First-principles data

formula	space group	system	theory	V/N [Å3/atom]	experiment
beta-zinc pyrovanadate	-	-	r2SCAN	12.1	volume = 12.71 Å³/atom (diffraction)
TlI (thallous iodide)	Fm-3m, #225	-	r2SCAN	43.8	TlI (Pm-3m): volume = 36.99 Å³/atom (diffraction)
wurtzite CdSe	P63mc	-	HSE06+D3	27.7	volume = 28.05 Å³/atom (diffraction)
Ag2CdSiTeS3	Cm, #8	-	r2SCAN	24.2	-
Li2PbO3 (lithium metaplumbate)	C2/c, #15	-	r2SCAN	10.7	-
Zr3Te2	I4/mmm, #139	-	r²SCAN+rVV10	25.6	-
La2NiGa	Amm2	no spin	r2SCAN	25.1	-
Zn3TeSe2	Cc	-	HSEsol	24.1	-
Ca3Fe3(AsO4)4	P21/c, #14	-	r²SCAN+U	13.7	-
CoGa2	P4/mmm	-	r2SCAN	14.6	-
Cs3(CO3)F	R-3c	-	r²SCAN+rVV10	21.8	-
TiRu3Be8	P3m1, #156	-	r2SCAN	9.7	-
Cu2ZrSn	Fm-3m, #225	-	r2SCAN	16.4	-
Al4SiO8	C2/m, #12	-	r2SCAN	9.5	-
LaMn4Si2	Cmmm, #65	treated as non-magnetic	r2SCAN	14.7	-
CaIr3Ga2	P6/mmm, #191	-	r2SCAN	17.2	-
rock-salt mercury polonide	-	-	r2SCAN	30.6	volume = 30.52 Å³/atom (diffraction)
LiNi3O4	C2/m, #12	-	r²SCAN+U	8.8	-
Ca2BiMnO6	P-1, #2	-	HSE06	12.3	-
Zn2GeS4	I-4, #82	-	r2SCAN	20.7	-
In2Cr3O8	C2, #5	-	HSE06	11.1	-
chalcopyrite TlCuSe2	-	-	PBEsol	25.1	volume = 24.81 Å³/atom (diffraction)
Ta3S2	I4/mmm, #139	-	r²SCAN+rVV10	17.3	Ta3S2 (Aem2): volume = 18.05 Å³/atom (diffraction)
Li3PaS4	P2/c, #13	-	r2SCAN	19.4	-